r2SCAN+rVV10 predicts that TiRuBr6 (P-31m, No. 162) has a V/N of 27.1 Å³/atom.

revTPSS gives Fe3Pt (Immm) a V/N of 12.5 Å³/atom. In the lab, Fe3Pt (Pm-3m) shows a volume of 12.97 Å³/atom (diffraction).